Calculated properties

Measurements on CdSe (P63mc) find a C33 of 81.7 GPa, a C44 of 13.15 GPa (single crystal, 300 K), a Poisson's ratio of 0.38 (polycrystal, 295 K, from pulse-echo speeds of sound), a longitudinal speed of sound of 3.63 km/s, a transverse speed of sound of 1.54 km/s (single crystal, 300 K, piezoelectrically active shear mode) and a Debye temperature of 180 K. GGA-PBE predicts that wurtzite CdSe (P6<sub>3</sub>mc, hexagonal) has a single-crystal elastic constant C33 of 73.65 GPa, a single-crystal elastic constant C44 of 12.60 GPa, a Voigt-Reuss-Hill Poisson ratio ν<sub>VRH</sub> of 0.353, a longitudinal wave velocity of the polycrystalline aggregate of 3.474 km s⁻¹, a polycrystalline transverse sound velocity of 1.656 km s⁻¹ and an elastic Debye temperature θ<sub>D</sub> of 178.8 K.
Experiment gives unstrained B (β-rhombohedral, R-3m) a hole mass of 1.8 m_e. optB86b-vdW gives alpha-rhombohedral B (-3% biaxial strain in the (0001) plane, other dimensions held) a harmonic mean of the directional hole effective masses of 0.257 mₑ, a strain energy per atom of 25.29 meV/atom and a direction-averaged in-plane stress σ<sub>ip</sub> (positive for tension) of -19.76 GPa.
revPBE gives rock-salt SrSe (Fm-3m, cubic) (-0.8% uniaxial strain along [110]) (remark: doubtful) an electron effective mass of 0.41 mₑ.
MACE-MPA-0 (machine-learned potential) gives GaBPSb (P3m1) (-3% uniaxial strain along [0001]) a strain energy per atom of 7.837 meV/atom and a uniaxial stress σ (positive in tension) of -4.174 GPa.
Measurements on ZnS (phase not stated) at ambient pressure find a hole mobility of 10 cm²/(V s) (300 K, high purity) and a hole mobility of 10 cm²/(V s) (single crystal, 300 K). Measurements on ZnS (wurtzite, P63mc) at ambient pressure find an electron mobility of 165 cm²/(V s) (along c, drift mobility). Measurements on ZnS (zincblende, F-43m) at ambient pressure find an electron mobility of 0.014 m²/(V s) (293 K). Measurements on ZnS (α, wurtzite, P63mc) at ambient pressure find an electron mobility of 165 cm²/(V s) (in the basal plane). PBEsol on HSE06 bands with spin–orbit coupling predicts that wurtzite ZnS (P6<sub>3</sub>mc, hexagonal) (at 4 GPa) has an isotropically averaged electron mobility μ<sub>e</sub> at 300 K of 501.6 cm² V⁻¹ s⁻¹, an electron mobility in the ab plane at 300 K of 498.7 cm² V⁻¹ s⁻¹, a c-axis component of the electron mobility tensor at 300 K of 507.4 cm² V⁻¹ s⁻¹, an isotropically averaged hole mobility (T = 300 K) of 50.44 cm² V⁻¹ s⁻¹, a hole mobility in the ab plane at 300 K of 57.26 cm² V⁻¹ s⁻¹ and a μ<sub>h</sub>,c (300 K) of 36.81 cm² V⁻¹ s⁻¹.
PET-OMat-S (machine-learned potential) gives GeSi<sub>3</sub> (P3m1, trigonal) (-1% biaxial strain in the (0001) plane) a strain energy per atom of 2.651 meV/atom and a direction-averaged in-plane stress σ<sub>ip</sub> (positive for tension) of -2.062 GPa.
GGA-PBEsol predicts that the tantalum molybdenum nitride TaMoN<sub>2</sub> (P-6m2, hexagonal) has an elastic Debye temperature θ<sub>D</sub> of 610.7 K.
GGA-PBEsol predicts that the yttrium lithium germanide YLiGe (P6<sub>3</sub>mc, hexagonal) has a single-crystal elastic constant C33 of 114.3 GPa, a single-crystal elastic constant C44 of 64.67 GPa, a Voigt-Reuss-Hill Poisson ratio ν<sub>VRH</sub> of 0.167, a longitudinal wave velocity of the polycrystalline aggregate of 5.465 km s⁻¹, a polycrystalline transverse sound velocity of 3.456 km s⁻¹ and an elastic Debye temperature θ<sub>D</sub> of 421.1 K.
GGA-PBEsol predicts that famatinite (Cu<sub>3</sub>SbS<sub>4</sub>) (at 8 GPa) has an electronic DOS in a window of about ±0.2 eV centered on the Fermi energy of 0.177 states/eV per atom.
GGA-PBE gives CuAu-ordered GaAlN<sub>2</sub> a theoretical bandgap energy of 2.85 eV.
As measured, CdTe (F-43m) has a band gap of 1.45 eV (298 K). GGA-PBEsol predicts that zinc-blende CdTe has a theoretical minimum direct band gap of 0.622 eV.
r2SCAN meta-GGA predicts that the strontium silver germanide SrAg<sub>2</sub>Ge<sub>2</sub> (I4/mmm, tetragonal) (on the lattice of SrAg2Si2) has a theoretical bandgap energy of 0.00 eV.